formula & symmetry & system & experiment & theory & result \\
\hline
Sc₃SiN & Cmcm & - & - & DFT-r2SCAN & theoretical band gap 0.00 eV \\
Sr₅P₈ & C2/m & - & - & perturbation theory (r2SCAN) & electronic permittivity, as AMSET was given it 7.9 \\
Mg₃ZnSe₄ & P4̄3m & - & - & r2SCANh & volume 25.4 Å³/atom \\
(1 1 2̄) Sc₅ZrN₄ surface & C2/m & - & - & DFT-r2SCAN & surface energy 1.35 J/m2 \\
Fe₄CoAl₅ & P4/mmm & - & - & DFT-r2SCAN & largest atomic moment 2.47 μB; magnetisation 0.00 T; size of the spin polarisation at Fermi level 0.00 %; lead of parallel spins over the best other order -59 meV per magnetic atom \\
LaMgNi₂Ge₂ & P3̄m1 & - & - & DFT-r2SCAN & density 6.68 g/cm³; energy above competing phases 14 meV/atom; cohesive energy 4.39 eV/atom; states at Fermi level 0.63 per eV per atom \\
KNaTiO₃ & C2/c & - & - & DFT-r2SCAN & formation energy -2.68 eV/atom \\
Mg₂Cd₃Se₅ & I4̄m2 & - & - & Boltzmann equation in r2SCAN+rVV10 & share of the lattice thermal conductivity that is tunnelling between modes at 300 K by the Boltzmann equation in r2SCAN 2.23 %; ratio of the best direction's lattice thermal conductivity to the worst's at 300 K by the Boltzmann equation in r2SCAN 1.36; lattice thermal conductivity in its worst direction at 300 K by the Boltzmann equation in r2SCAN 3.85 W/(m K); mean width of the phonons, as a share of their frequency, at 300 K by the Boltzmann equation in r2SCAN 1.50 %; mean lattice thermal conductivity in r2SCAN with dispersion forces at 300 K 4.8 W/(m K) \\
(1 1 2̄) NaNi₄H₈ surface & C2/m & no spin & - & DFT-r2SCAN & work function 4.45 eV \\
Ta₅W₁₁ & Pm & - & - & r2SCAN, from the optical spectrum & plasma energy of the free electrons 6.53 eV \\
(101̄7) Y₂N surface & R3̄m & - & - & DFT-r2SCAN & work function 3.00 eV \\
Ba₅Au₄ & Cmce & - & - & DFT-PBEsol & net magnetic moment 0.00 μB/atom \\
Li2Ti12O25 & P1 & - & - & DFT-HSE06 & density 3.40 g/cm³; energy above competing phases 25 meV/atom \\
brannerite-type CuV2O6 & C2/m & - & CuV2O6 (P-1): ordered moment = 0.72 μB (for Cu, assuming one of two possible magnetic structures, extrapolated to 0 K, by neutron diffraction, on a powder) & r2SCAN+U & largest atomic moment 0.72 μB; magnetisation 0.00 T; lead of parallel spins over the best other order -3 meV per magnetic atom \\
La4Ni3Sb8 & I-42m & - & - & r2SCAN+rVV10 & shear modulus 34 GPa; Young's modulus 89 GPa \\
LuMnO₃ & Pnma & - & ordered moment = 3.37 μB (for Mn, 8 K, neutron powder diffraction) & r2SCAN+U & largest atomic moment 3.34 μB; magnetisation 0.85 T; lead of parallel spins over the best other order 4.4 meV per magnetic atom \\
Mg₃ZnO₄ & I4/mmm & - & - & DFT-r2SCAN & electronic permittivity 3.41; lowest optical vibration at Γ 201 cm⁻¹; highest vibration at Γ, with the longitudinal shift 687 cm⁻¹ \\
Ta6Fe16Si7 & Fm-3m & - & - & DFT-PBEsol & formation energy -0.55 eV/atom \\
Ba3Al3Si2 & Cmcm & (021) surface & - & DFT-r2SCAN & surface energy 0.68 J/m2 \\
AgAl₃As₂Se₂ & P4̄m2 & - & - & PBEsol, with HSE06's band energies & acoustic phonons' share of the electrons' resistance, to the nearest 5% 0.00 %; momentum relaxation time of electrons 92 fs; electron mobility from full matrix elements, along the best axis 940 cm²/(V s); size of the Seebeck coefficient with 10¹⁸ electrons per cm³, by that model 230 μV/K; electrons' density-of-states mass on HSE06's bands 0.16 mₑ; acoustic phonons' share of the holes' resistance, to the nearest 5% 5 % \\
Mg3ZnGa3 & C2/m & (20-1) surface & - & DFT-PBEsol & surface energy 0.77 J/m2 \\
Cu₂Al₃ & P3̄m1 & - & - & r2SCAN, from the Fermi surface & mean plasma frequency 6.22 eV \\
Fe₆GaTi₅O₁₈ & P1 & - & - & r2SCAN+U & net magnetic moment 0.50 μB/atom \\
GdCo₃Si₂ & Imma & - & - & r2SCAN+DMFT at 600 K with a fixed double counting & resistivity's change with a tenth of the assumed scattering rate 87 % \\